{"compound": "Cd3MgTe4", "space_group": "I-42m", "system": "-0.75% (110) biaxial strain", "method": "r2SCAN", "mean electron mass [m_e]": 0.13}
{"compound": "Au2SnBi", "space_group": "P3m1", "method": "r2SCAN", "volume [Å³/atom]": 24.5}
{"compound": "InGa4PAs4", "space_group": "R3m", "system": "at 4 GPa", "method": "GFN1-xTB (tight binding)", "volume [Å³/atom]": 22.6}
{"compound": "Ga6InP7", "space_group": "R3", "method": "GFN1-xTB (tight binding)", "volume [Å³/atom]": 22.8}
{"compound": "Pb2SrTe3", "space_group": "P-3m1", "method": "HSE12", "volume [Å³/atom]": 35.7}
{"compound": "In3Ni2", "space_group": "P-3m1", "method": "SG4", "density of states within about 0.2 eV of the Fermi level [states/eV per atom]": 0.337}
{"compound": "In6CoLa", "space_group": "P4/mmm", "method": "vdW-DF-cx", "volume [Å³/atom]": 24.0}
{"compound": "Pt2VHfSe8", "space_group": "P2/m", "system": "magnetic ordering: ferromagnetic", "method": "r2SCAN+D3(BJ)-ATM", "volume [Å³/atom]": 22.5}
{"compound": "C4H10N2O4", "space_group": "P212121", "measured": "optical gap 5.1 eV (single crystal, UV-vis absorbance and diffuse reflectance edge)", "method": "HSE06+D3(BJ)", "theoretical band gap [eV]": 6.62}
{"compound": "CoPtNi6Si8", "space_group": "Pm", "method": "GFN1-xTB (tight binding)", "remark": "doubtful: it relaxed to a cell whose proportions differ from the given one's by over 8%", "volume [Å³/atom]": 13.9}
{"compound": "IrFe3", "space_group": "Immm", "method": "MACE-MPA-0 (machine-learned potential)", "volume [Å³/atom]": 12.8}
{"compound": "Hf3Zr2SSe9", "space_group": "P3m1", "method": "r2SCAN+D3(BJ)", "energy of formation [eV/atom]": -1.60}
{"compound": "C6H11Cl3O2", "space_group": "P21/c", "system": "at 4 gigapascals", "method": "rVV10", "theoretical band gap [eV]": 5.01}
{"compound": "Mg5Ca2Si3", "space_group": "P4mm", "method": "r2SCAN", "density [g/cm³]": 2.101, "mean distance to the nearest neighbour [Å]": 2.740, "lattice constant a [Å]": 4.365, "lattice constant c [Å]": 11.86, "mean distance from the Ca site to its first shell of neighbours [Å]": 3.423}
{"compound": "Ag2PbGeO4", "space_group": "I222", "system": "at 16 gigapascals", "method": "mTASK", "mean electron mass [m_e]": 0.67}
{"compound": "ZrGe3", "space_group": "Cmcm", "method": "PBEsol", "volume [Å³/atom]": 17.9}
{"compound": "Zn7PbO8", "space_group": "P3m1", "method": "PBEsol", "volume [Å³/atom]": 12.7}
{"compound": "CrCoY2O6", "space_group": "R-3", "method": "PBEsol", "energy of formation [eV/atom]": -2.58}
{"compound": "Ir2RuZr", "space_group": "P4/mmm", "method": "r2SCAN", "density of states within about 0.2 eV of the Fermi level [states/eV per atom]": 1.007, "mean Fermi velocity [10⁵ m/s]": 4.400, "shear modulus (Hill average) [GPa]": 133.2, "Young's modulus (Hill average) [GPa]": 344.0, "elastic constant C11 [GPa]": 374.9, "elastic constant C12 [GPa]": 223.5}
{"compound": "MoW2SiC4", "space_group": "P3m1", "system": "P3m1-ordered, unlike-pair fraction 40%", "method": "LDA", "theoretical band gap [eV]": 0.00}
{"compound": "Cd2Pb3S5", "space_group": "C2/m", "method": "HSE06", "energy of formation [eV/atom]": -0.55}
{"compound": "TaP", "space_group": "I41md", "system": "-0.8% uniaxial strain along [110]", "method": "PBEsol", "volume [Å³/atom]": 15.4}
{"compound": "CrPdO4", "space_group": "Cmmm", "system": "spiral order, spins rotating in 120° steps", "method": "AM05", "density of states within about 0.4 eV of the Fermi level [states/eV per atom]": 0.451, "largest spin moment on one atom [μB]": 1.177}
{"compound": "CuAu2SbO4", "space_group": "P1", "method": "PBEsol", "density [g/cm³]": 9.098, "mean distance to the nearest neighbour [Å]": 1.966, "lattice constant a [Å]": 4.495, "lattice constant b [Å]": 5.643, "mean distance from the Sb site to its 4 nearest neighbours [Å]": 1.982}